low-temperature monoclinic BiPO4: theory against experiment

### Band gap
| source | value | notes |
|---|---|---|
| HSE06 hybrid DFT | 5.33 eV | calculated |
| G0W0 from r2SCAN | 6.06 eV | calculated |
| r2SCAN meta-GGA | 4.44 eV | calculated |
| PBE+D4 | 3.54 eV | calculated |
| G0W0 with spin-orbit coupling | 5.33 eV | calculated |
| DFT (PBEsol) | 3.81 eV | calculated |
| DD-r2SCANH with spin-orbit coupling | 5.60 eV | calculated |
| PBE+D3(BJ) | 3.93 eV | calculated |
| DD-RSH-CAM with spin-orbit coupling | 5.84 eV | calculated |
| r2SCAN+rVV10 | 4.44 eV | calculated |
| B3LYP | 5.72 eV | calculated |
| experiment | 4.49 eV | powder, diffuse reflectance |